First-principles data

| crystal | symmetry | case | method | remark | electron affinity [eV] | experimental value |
|---|---|---|---|---|---|---|
| zinc indium sulfide | R3m | sheet, layer count 2 | HSE06+D3(BJ) | doubtful: the k-points may have missed a band edge, or a crossing of bands | 3.42 | - |
| (100) YAgSnTe₃ surface | P2₁/m | film 8.5 angstroms in thickness | DFT-HSE06 | - | 3.54 | - |
| (110) tin selenide surface | I4/mmm | film 12.1 angstroms in thickness | DFT-r2SCAN | - | 4.09 | SnSe (orthorhombic (GeS-type, Pnma)): electron affinity = 4.03 eV ((100) face, photoemission plus optical absorption) |
| InTaOBr4 | C2 | sheet, 1 layer | DFT-PBEsol | - | 5.29 | - |